| crystal | symmetry | system | method | remark | result | measured |
|---|---|---|---|---|---|---|
| P4S5 | P21/m | +1.8% shear strain between [100] and [010] | PBE0@PBE | - | computed lowest direct band-gap energy E_dir 3.886 eV | - |
| copper monotelluride (CuTe) | P6_3/mmc | - | rev-vdW-DF2 | - | V/N 20.6 Å^3/atom | CuTe (Pmmn): volume 21.37 Å³/atom (diffraction) |
| V4GeS8 | F-43m | - | DFT-r2SCAN | - | total magnetic moment per atom 0.31 μ_B/atom | - |
| Mg4 O8 Si1 Sn1 | F-43m | - | DFT (LDA) | doubtful | mh* (harmonic average over directions) 3.355 mₑ | - |
| Ga1 Hg1 S2 | P-6m2 | - | PBE+D3(BJ) | - | formation energy per atom -0.26 eV/atom | - |
| Al1 In1 Se3 | R-3c | - | DFT-PBEsol | - | mass density 5.591 g/cm^3; ⟨dNN⟩ 2.546 Å; a-axis lattice constant 6.711 Å; cell parameter along the c axis 17.30 Å; ⟨dNN⟩ (Se site, 3-fold coordination) 2.548 Å | - |
| Cs2TeSe2 | Cmc21 | +1.6% uniaxial strain along [010], other dimensions held | GLLB-SC | - | conduction-band effective mass 0.53 mₑ | - |
| HfVSi | F-43m | - | DFT-PBEsol | doubtful: it includes the strain energy of another functional's geometry | formation energy per atom 0.39 eV/atom | - |
| NaLi3V2F12 | P1 | - | PBE+U | - | largest on-site spin moment 0.980 μ_B | - |
| Br2 Ca4 N1 Sb1 | I-4m2 | P = 3 GPa | revPBE+D3(BJ) | - | conduction-band effective mass 0.39 mₑ | - |
| Hf1 O8 Sn3 | P2/m | - | DFT-PBE | - | conduction-band effective mass 0.24 mₑ | - |
| HfZr3O8 | P1 | - | TPSS | doubtful | mh* (harmonic average over directions) 2.654 mₑ | - |